Calculations on orthorhombic CFLaN2 in Cmcm with r2SCAN+rVV10 yield a bulk modulus of 111 GPa.
With r2SCAN, we obtain for the (013) facet of orthorhombic RuTi3 in Immm a work function of 3.56 eV.
Calculations on Hf4NiGe4 in C2/m with PBEsol yield a volume of 16.9 Å³/atom.
Calculations on orthorhombic Au4Ge2La in Cmmm with r2SCAN yield a magnetic moment of 0.00 μB/atom.
With r2SCAN, we obtain for the (0001) surface of LiBe4P3 in R-3m an ionization potential of 3.01 eV.
With r2SCAN, we obtain for Ti3NbIn2N2 in P3m1 (remark: the magnetic order is undecided) a magnetic moment of 0.02 μB/atom.
Calculations on monoclinic Cu2Se3SiTeZn in Cm with HSE06 yield a computed band gap of 1.38 eV.
With r2SCAN, we obtain for tetragonal AsBeKO4 in I-4 a bulk modulus of 66 GPa.
Calculations on orthorhombic Ca11Cu4In9 in Cmmm with r2SCAN+rVV10 yield a magnetic moment of 0.00 μB/atom.
Calculations on monoclinic As3Ge2Sn in C2/m (temperature: 300) with r2SCAN+rVV10 yield a lattice thermal conductivity in its best direction at 300 K by the Boltzmann equation in r2SCAN of 20.96 W/(m K), a mean lattice thermal conductivity with one isotope of each element at 300 K by the Boltzmann equation in r2SCAN of 11.24 W/(m K), a share of the heat-carrying phonons' scattering that is by four-phonon collisions at 300 K by the Boltzmann equation in r2SCAN of 7.0 %, a free path beyond which half of the heat is carried at 300 K by the Boltzmann equation in r2SCAN of 86.6 nm, a lattice thermal conductivity along a at 300 K by the Boltzmann equation in r2SCAN of 4.13 W/(m K) and a lattice thermal conductivity along b at 300 K by the Boltzmann equation in r2SCAN of 20.96 W/(m K).
With r2SCAN, for its lowest face, we obtain for orthorhombic N4SiTi6 in Cmcm a surface energy of 1.56 J/m² and a work function of 3.51 eV.
With r2SCAN+rVV10, we obtain for Pb3Te2Se in P-3m1 a magnetic moment of 0.00 μB/atom.
With r2SCAN, we obtain for the (001) surface of La2RhSi in Amm2 a surface energy of 0.68 J/m2.
With r2SCAN+rVV10, we obtain for the (111) surface of NaTlBi4 in Cmcm a surface energy of 0.38 J/m2.
When NaFeO2 (R-3m) is measured, the saturation moment per atom is 1.25 μB (in a saturating field, pulsed-field magnetization to 25 T). With HSE06, we obtain for gamma-sodium ferrite a magnetic moment of 0.00 μB/atom.
Calculations on monoclinic cesium hexachlorotungstate(V) (CsWCl6) in C2/c with r2SCAN yield a bulk modulus of 10 GPa.
Calculations on tetragonal La2MgO2Se2 in P-4m2 with HSE06 yield a computed band gap of 3.66 eV.
With DD-r2SCANH with spin-orbit coupling, we obtain for monoclinic Bi3O28SbY12 in C2/m a computed band gap of 4.19 eV.
Calculations on Zr2CBi in P63/mmc with r2SCAN yield a magnetic moment of 0.00 μB/atom.
Calculations on BaPt2S3 in P41212 with r2SCAN (remark: no self-trapped carrier was found) yield a hole self-trapping energy of 0.00 eV.
Calculations on monoclinic AsCuHf2 in P21/m with r2SCAN+rVV10 yield a volume of 17.2 Å³/atom.
With r2SCAN+U, we obtain for monoclinic B2BaMnO5 in P21/c a shear modulus of 34 GPa and a Young's modulus of 89 GPa.
With vdW-DF-cx, we obtain for 1T-tantalum(IV) selenide a magnetic moment of 0.00 μB/atom.
Calculations on HgIn2O4 in Fd-3m with r2SCAN yield a bulk modulus of 142 GPa.